{"formula": "tetragonal CaBeF4", "sg": "#88", "xc": "GGA-PBEsol", "computed E_g (direct) [eV]": 8.048}
{"formula": "open-framework Si (Si24)", "case": "+1% biaxial strain in the (010) plane", "xc": "GGA-PBEsol", "computed E_g (direct) [eV]": 0.487, "measured": "unstrained Si (Cmcm): smallest direct gap = 1.51 eV (single crystal, optical absorption)"}
{"formula": "rhombohedral Sr3Zn3BiAs2H3", "sg": "#146", "case": "at 10 GPa", "xc": "rev-vdW-DF2", "computed E_g (direct) [eV]": 1.211}
{"formula": "triclinic WSCl4", "sg": "#2", "case": "at 2 GPa", "xc": "HISS", "computed E_g (direct) [eV]": 3.038}